Formula & Symmetry & Case & Functional & Remark & Result & experimental value \\
\hline
Zr₂TiSn₂Se₁₀ & P3m1 & -0.8% [1-100] uniaxial strain & HSE06+D3 & - & lattice constant a 3.729 Å; lattice constant c 31.53 Å; density 5.472 g/cm³; mean distance to the nearest neighbour 2.653 Å; shortest distance from Ti to its first shell of neighbours 2.580 Å; longest distance from Ti to its first shell of neighbours 2.593 Å & - \\
BaCu₂O₃ & Cmmm & biaxially strained by +1% in the (001) plane & r²SCAN & - & lattice constant a 4.021 Å; lattice constant b 11.70 Å; lattice constant c 3.854 Å; density 5.721 g/cm³; mean distance to the nearest neighbour 2.040 Å; shortest distance from Ba to its first shell of neighbours 2.785 Å & - \\
Pb₂CdSn₃S₆ & C2/m & -3% [100] uniaxial strain & PBEsol & - & lattice constant a 17.20 Å; lattice constant b 4.103 Å; lattice constant c 8.162 Å; density 6.311 g/cm³; mean distance to the nearest neighbour 2.709 Å; shortest distance from S to its first shell of neighbours 2.590 Å & - \\
ordered In₀.₈Al₀.₂N & Cm & biaxially strained by -1.5% in the (001) plane & r²SCAN & - & lattice constant a 11.26 Å; lattice constant b 3.380 Å; lattice constant c 8.475 Å; density 6.493 g/cm³; mean distance to the nearest neighbour 2.044 Å; shortest distance from In to its first shell of neighbours 2.138 Å & - \\
CuGeF₄ & C2/c & - & r²SCAN & - & lattice constant a 7.139 Å; lattice constant b 11.20 Å; lattice constant c 5.086 Å; density 4.341 g/cm³; mean distance to the nearest neighbour 1.905 Å; β of the conventional cell 127.0 ° & - \\
LaNi₄Si & Cmmm & - & PBEsol & - & lattice constant a 5.165 Å; lattice constant b 8.196 Å; lattice constant c 3.945 Å; density 7.989 g/cm³; mean distance to the nearest neighbour 2.455 Å & - \\
Rh₂Co₃ & Fmmm & - & PBEsol & - & lattice constant a 2.652 Å; lattice constant b 4.338 Å; lattice constant c 21.08 Å; density 10.48 g/cm³; mean distance to the nearest neighbour 2.429 Å; shortest distance from Co to its first shell of neighbours 2.369 Å & - \\
KMnCl₃ & Pm-3m & biaxially strained by -3% in the (111) plane & HSE06 & - & lattice constant a 4.987 Å; density 2.689 g/cm³; mean distance to the nearest neighbour 2.686 Å; shortest distance from Cl to its first shell of neighbours 2.493 Å; longest distance from Cl to its first shell of neighbours 2.493 Å; strain normal to the (111) plane 2.706 % & unstrained KMnCl3 (tetragonal perovskite): density = 2.67 g/cm³ (flotation in toluene) \\
C₂₉H₂₃OP & Cc & external pressure of 2 GPa & rVV10 & - & lattice constant a 15.28 Å; lattice constant b 9.145 Å; lattice constant c 14.64 Å; density 1.427 g/cm³; mean distance to the nearest neighbour 1.148 Å; shortest distance from P to its first shell of neighbours 1.513 Å & C29H23OP (Cc): a = 15.88, b = 9.954, c = 15.133 Å (single crystal, 273 K, single-crystal X-ray diffraction, on the paper's own axes) \\
ordered MgS₀.₂₅Se₀.₇₅ & Amm2 & biaxially strained by +2.4% in the (001) plane & HSE06 & - & lattice constant a 4.251 Å; lattice constant b 8.507 Å; lattice constant c 11.33 Å; density 2.968 g/cm³; mean distance to the nearest neighbour 2.526 Å; shortest distance from Se to its first shell of neighbours 2.561 Å & - \\
TaNiPt & C2/m & - & r²SCAN & - & lattice constant a 4.695 Å; lattice constant b 8.242 Å; lattice constant c 9.155 Å; density 16.30 g/cm³; mean distance to the nearest neighbour 2.584 Å; β of the conventional cell 90.25 ° & - \\
Cs₄ZnCdSb₂H₂ & Pm & +1% [001] uniaxial strain & HSE06 & - & lattice constant a 7.885 Å; lattice constant b 4.677 Å; lattice constant c 11.06 Å; density 4.140 g/cm³; mean distance to the nearest neighbour 2.599 Å; shortest distance from Cd to its first shell of neighbours 1.868 Å & - \\
NbAl2Co & I4/mmm & spins alternating (001) planes & PBEsol & - & lattice constant a 3.800 Å; lattice constant c 7.931 Å; density 5.969 g/cm³; mean distance to the nearest neighbour 2.687 Å & - \\
In₂Ti₂O₇ & C2/m & biaxially strained by +1% in the (001) plane & HSE06 & - & lattice constant a 6.536 Å; lattice constant b 9.172 Å; lattice constant c 5.158 Å; density 4.790 g/cm³; mean distance to the nearest neighbour 1.881 Å; shortest distance from Ti to its first shell of neighbours 1.797 Å & - \\
TaTiCo₂ & Pmmm & P4/mmm ordering & r²SCAN & - & lattice constant a 2.834 Å; lattice constant b 4.363 Å; lattice constant c 13.08 Å; density 10.68 g/cm³; mean distance to the nearest neighbour 2.600 Å & - \\
PdAl₂F₈ & C2/m & - & rev-vdW-DF2 & doubtful & lattice constant a 10.84 Å; lattice constant b 5.762 Å & - \\